With vdW-DF2, we obtain for orthorhombic InI (Cmcm, no. 63) an a-axis lattice constant of 4.953 Å, a b of 13.848 Å and a lattice parameter c of 5.272 Å. Measurements on it find a = 4.763, b = 12.781, c = 4.909 Å (diffraction, on the paper's own axes).
Calculations on cubic perovskite CaTiO3 with HSE06+D3 yield a calculated minimum vertical gap between the valence and conduction bands of 3.97 eV. Measurements on CaTiO3 (orthorhombic perovskite, Pnma) find a smallest direct gap of 3.5 eV (Gamma-Gamma, approximate).